{"formula": "β-plumbous fluoride", "xc": "HSE06 with spin-orbit coupling", "calculated energy band gap [eV]": 5.32, "lab value": "band gap 5.0 eV (CaF2 type, approximate)"}
{"formula": "Li₆C₃Br₂", "sg": "P2₁/c, #14", "xc": "HSE", "calculated energy band gap [eV]": 3.09}
{"formula": "pyrite-type magnesium ditelluride", "xc": "HSE", "calculated energy band gap [eV]": 1.89}
{"formula": "AlHF₂", "sg": "C2/c, #15", "xc": "r²SCAN", "calculated energy band gap [eV]": 6.49}
{"formula": "Cd2TeI2", "sg": "R-3m", "xc": "DD-RSH-CAM with spin-orbit coupling", "calculated energy band gap [eV]": 0.91}
{"formula": "ZrSrSeS₂", "sg": "Pnma, #62", "xc": "r2SCANh", "calculated energy band gap [eV]": 1.80}
{"formula": "Cs2AlOHF5", "sg": "C2/m", "xc": "HSE", "calculated energy band gap [eV]": 6.14}
{"formula": "BeSm₆I₁₂", "sg": "R-3, #148", "xc": "HSE", "remark": "4f levels left out", "calculated energy band gap [eV]": 0.75}
{"formula": "BeSiB2P4", "sg": "I-4", "xc": "GW (G0W0 from r2SCAN)", "calculated energy band gap [eV]": 1.91}
{"formula": "LaSbSiO₆", "sg": "P2₁/m, #11", "xc": "HSE", "calculated energy band gap [eV]": 4.36}
{"formula": "Zn₂Cu₃AsO₆", "sg": "R-3c, #167", "xc": "HSE", "calculated energy band gap [eV]": 2.04}
{"formula": "CaAs2O6", "sg": "P-31m", "xc": "r²SCAN", "calculated energy band gap [eV]": 4.40}
{"formula": "bismuth sesquioxide (Bi₂O₃)", "sg": "P-42₁c, #114", "xc": "r²SCAN", "calculated energy band gap [eV]": 2.10, "lab value": "band gap 2.58 eV (β, tetragonal)"}
{"formula": "SnTiF₆", "sg": "P1, #1", "xc": "r²SCAN", "calculated energy band gap [eV]": 3.20}
{"formula": "InNaCs₂As₂", "sg": "Ibam, #72", "xc": "r2SCAN+rVV10", "calculated energy band gap [eV]": 1.31}
{"formula": "Ga₄GeS₄", "sg": "I-4, #82", "xc": "HSE", "calculated energy band gap [eV]": 2.85}
{"formula": "copper antimony ditelluride (CuSbTe₂)", "sg": "R-3m, #166", "xc": "HSE", "calculated energy band gap [eV]": 0.68}
{"formula": "ordered Cs₂.₅Rb₀.₅InBiAs", "sg": "C2/m, #12", "xc": "r2SCAN+rVV10", "calculated energy band gap [eV]": 0.89}
{"formula": "ScAlO3", "sg": "R3m", "xc": "r²SCAN", "calculated energy band gap [eV]": 4.59}
{"formula": "TiV2O7", "sg": "Pbca", "xc": "r2SCAN+U", "calculated energy band gap [eV]": 2.50}
{"formula": "Ba6V4SeS15", "sg": "R3m", "xc": "r²SCAN", "calculated energy band gap [eV]": 1.49}
{"formula": "AgSi₂BP₄", "sg": "I-42m, #121", "xc": "HSE06+D3", "calculated energy band gap [eV]": 1.48}
{"formula": "CdInGeAsSeCl2", "sg": "P-3m1", "xc": "r²SCAN", "calculated energy band gap [eV]": 1.36}
{"formula": "NaSbTe₂", "sg": "R-3m, #166", "xc": "r2SCAN+rVV10", "calculated energy band gap [eV]": 0.98, "lab value": "NaSbTe2 (alloy, Fm-3m): band gap 0.47 eV"}
{"formula": "monocalcium gallate (CaGa₂O₄)", "sg": "Fd-3m, #227", "xc": "HSE", "calculated energy band gap [eV]": 4.54}
{"formula": "In₂TlCsO₄", "sg": "I-4, #82", "xc": "DD-r2SCANH with spin-orbit coupling", "calculated energy band gap [eV]": 4.14}
{"formula": "CuGeSi₃As₃", "sg": "Cm, #8", "xc": "r²SCAN", "calculated energy band gap [eV]": 0.00}
{"formula": "Pt₃Tl₂S₄", "sg": "Fddd, #70", "xc": "HSE", "calculated energy band gap [eV]": 1.52}
{"formula": "Sr₂Br₃F₁₃", "sg": "P-1, #2", "xc": "PBE0", "calculated energy band gap [eV]": 6.00}
{"formula": "ScCsP₂S₆", "sg": "P312, #149", "xc": "r2SCAN+rVV10", "calculated energy band gap [eV]": 2.81}
{"formula": "thionyl difluoride (SOF₂)", "sg": "P2₁, #4", "xc": "HSE06+D3", "calculated energy band gap [eV]": 7.03}
{"formula": "LaHS", "sg": "P-6m2, #187", "xc": "HSE", "calculated energy band gap [eV]": 2.86}